DFT results

formula, space group, system, functional, remark, result, expt.
trigonal Mg₇Zn, P3m1, "neutral vacancy on the Mg sublattice (VMg) (site 3 of 3), in the magnesium-rich limit, using a cell of 72 atoms", GGA-PBEsol, -, ΔEf 0.8 eV, -
tetragonal Cu₉SbAs₂S₁₂, I4̄2m, -, LDA, -, density of states within about 0.4 eV of the Fermi energy 0.264 states/eV per atom, -
BaCa4Zn, P4/mmm, "(110) surface, 8.1 Å film", HSE06, -, computed electronic band gap 0.0 eV, -
CaTi2O4-type MgAl₂O₄, -, "Co at the Al position (CoAl), substituted fraction x = 1/20", HSE06, -, substitutional energy 4.8 eV, -
Mo2S3Te, -, sheet, r²SCAN, doubtful, ionization potential (IP) 6.2 eV, -
Sr2FeNbO6, P21/c, "neutral O vacancy (site 3 of 3), 40-atom cell, from the pure elements", HSE06, not the ground state; doubtful: it includes the strain energy of another functional's geometry, ΔEf 4.6 eV, -
BaPtAuBiSb, P21/m, "(010) surface, 7.2 Å film", r²SCAN+D3(BJ)+SOC, -, work function Φ 3.8 eV, -
ScAuZnIn, F-43m, "(110) surface, 9.4 Å film", r²SCAN+SOC, -, work function Φ 4.3 eV, -
InGaBAs3, Imm2, "C substituting for As (next to 2 B), 1 in 15", HSE06, -, computed widest band gap in the vicinity of the Fermi level 0.323 eV; computed gap between the highest occupied and lowest unoccupied levels 0.000 eV, -
orthorhombic Mg₅AgZn₂, Fmmm, "neutral interstitial O atom (Oᵢ), vs. pure elements, 32 atoms/cell", HSE06, doubtful: it includes the strain energy of another functional's geometry, ΔEf -3.5 eV, -
antiperovskite Ti₃AlC, -, "Nb at the Al position (NbAl), 14.3% Nb-doped", r²SCAN, -, a-axis length 4.180 Å; mean dopant–neighbour distance over the 12 closest atoms 2.950 Å; relative change in volume per atom 0.968 %, -
zircon-type ScVO₄, -, -, RS-DDH, -, computed widest band gap in the vicinity of the Fermi level 4.640 eV; computed gap between the highest occupied and lowest unoccupied levels 4.640 eV, "optical gap 3.49 eV (77 K, lowest band of the luminescence excitation spectrum)"